Simulation summary

With HSE06 hybrid DFT, we obtain for HgCd3Te4 in I-42m a calculated direct band gap of 1.15 eV. In the lab, Cd0.75Hg0.25Te (alloy, F-43m) shows an optical gap of 1.03 eV (film, electrodeposited, annealed at 300 C, optical absorption).
Calculations on ScV3O9 in C2/c with r2SCAN+U yield a calculated direct band gap of 3.05 eV.
Calculations on CdSnGeAsP in P1 with HSE06 hybrid DFT yield a calculated direct band gap of 0.88 eV.
With HSE06 hybrid DFT, we obtain for LiGe2N3 in Cmc21 a calculated direct band gap of 4.38 eV. Measurements on it find a band gap of 4.16 eV.
With r2SCAN+rVV10, we obtain for Ca2SnSe4 in Cmmm a calculated direct band gap of 0.69 eV.
With HSE06 hybrid DFT, we obtain for defect chalcopyrite zinc gallium selenide in I-4 a calculated direct band gap of 2.52 eV and a calculated E_gap with SO coupling of 2.37 eV. Measurements on ZnGa2Se4 (I-4) find a band gap of 2.2 eV (defect chalcopyrite, 298 K, approximate).
With HSE06 hybrid DFT, we obtain for Ag2InBSe4 in I-4 a calculated direct band gap of 1.67 eV.
With HSE06 hybrid DFT, we obtain for RbSc2F7 in Cmmm a calculated direct band gap of 8.37 eV.
With HSE06 hybrid DFT, we obtain for ZrSe3 (zirconium triselenide) in P21/m a calculated direct band gap of 1.38 eV and a calculated E_gap with SO coupling of 0.95 eV. Measurements on it find an optical gap of 1.25 eV (ZrSe3 type).
With HSE06 hybrid DFT, we obtain for AgCuZnGeTe4 in I-4 a calculated direct band gap of 0.95 eV and a calculated E_gap with SO coupling of 0.72 eV.
With HSE06 hybrid DFT, we obtain for RbKS in Pnma a calculated direct band gap of 3.41 eV.
Calculations on Na2MgBr4 in Cmmm with HSE06 hybrid DFT yield a calculated direct band gap of 5.41 eV and a calculated E_gap with SO coupling of 5.27 eV.
Calculations on Hg2Cd3SeS4 in Imm2 with HSE06 hybrid DFT yield a calculated direct band gap of 1.15 eV and a calculated E_gap with SO coupling of 1.12 eV.
Calculations on Na5AgO4 in C2/m with HSE06 hybrid DFT yield a calculated direct band gap of 2.84 eV and a calculated E_gap with SO coupling of 2.78 eV.
With HSE06 hybrid DFT, we obtain for KSbO3 (potassium metaantimonate) in R-3 a calculated direct band gap of 4.92 eV.
Calculations on Cs2TeS4 in C2/m with HSE06 hybrid DFT yield a calculated direct band gap of 2.43 eV and a calculated E_gap with SO coupling of 2.16 eV.
Calculations on Ga2GeO5 in Pnnm with r2SCANh yield a calculated direct band gap of 4.30 eV, a mass density of 4.98 g/cm³ and a decomposition energy (negative if stable) of 12 meV per atom. Experimentally, it has a density of 4.98 g/cm³.
Calculations on CaGeTe2 in R-3m with HSE06 hybrid DFT yield a calculated direct band gap of 2.08 eV and a calculated E_gap with SO coupling of 1.86 eV.
With HSE06 hybrid DFT, we obtain for Rb2Se2O5 (rubidium pyroselenite) in P1 a calculated direct band gap of 4.97 eV and a calculated E_gap with SO coupling of 4.88 eV.
With HSE06 hybrid DFT, we obtain for Mg2AsF in Pmmn a calculated direct band gap of 1.56 eV.
Calculations on KLi2Sb in Pmmn with HSE06 hybrid DFT yield a calculated direct band gap of 1.54 eV and a calculated E_gap with SO coupling of 1.48 eV.
Calculations on Na8As2Se in C2/m with HSE06 hybrid DFT yield a calculated direct band gap of 0.86 eV.
Calculations on CrTi2O5 in C2/c with HSE06 hybrid DFT yield a calculated direct band gap of 0.66 eV.
With r2SCAN+U, we obtain for MgV4O10 in P21 a calculated direct band gap of 1.39 eV.
Calculations on NaBaPS4 in P21/m with HSE06 hybrid DFT yield a calculated direct band gap of 3.43 eV.
Calculations on Cd2Sn2As3P in C2 with HSE06 hybrid DFT yield a calculated direct band gap of 0.45 eV, a calculated E_gap with SO coupling of 0.38 eV, a mass density of 5.40 g/cm³ and a decomposition energy (negative if stable) of 2 meV per atom.
Calculations on Fe2GeO4 (iron orthogermanate) in Fd-3m with HSE06 hybrid DFT yield a calculated direct band gap of 2.18 eV, a mass density of 5.53 g/cm³ and a decomposition energy (negative if stable) of -26 meV per atom. Experiment gives it an optical gap of 2.3 eV (spinel, single crystal, approximate, optical absorption edge) and a density of 5.55 g/cm³ (spinel).
With HSE06 hybrid DFT, we obtain for BeGeP2 in I-42d a calculated direct band gap of 1.93 eV and a calculated E_gap with SO coupling of 1.59 eV.
Calculations on Gd2Ni2O5 in P4/mmm with HSE06 hybrid DFT yield a calculated direct band gap of 2.66 eV, a mass density of 8.17 g/cm³ and a decomposition energy (negative if stable) of 289 meV per atom.
With HSE06 hybrid DFT, we obtain for PbBi4Te7 in P-3m1 a calculated direct band gap of 0.87 eV. Experiment gives it a band gap of 0.2 eV.
With HSE06 hybrid DFT, we obtain for La4Mo2O11 in P42/n a calculated direct band gap of 2.30 eV.
With HSE06 hybrid DFT, we obtain for Sc3Al5O12 in Ia-3d a calculated direct band gap of 5.87 eV.